PET-OMat-S (machine-learned potential) run on Ba2MgP2 (100) in Cmc21, 6.6 Å thick film finished: surface energy = 0.75 J/m^2
HSE06+D3(BJ) run on tetradymite Bi2Te2S, Br atom occupying a Te lattice site (Br_Te), 1/14 substitution finished: calculated max. energy gap near E_F = 0.435 eV, calculated E_gap (HOMO-LUMO) = 0.000 eV; vs experiment: undoped Bi2Te2S (R-3m): band gap = 0.22 eV (polycrystal, from the Seebeck coefficient against temperature)
HSE06 run on NbZnGa in P4/nmm, (001) surface, 13.6 Å film finished: calculated energy band gap = 0.00 eV
PBEsol run on V2MnCo9 in P4/mmm finished: bulk modulus B = 268 GPa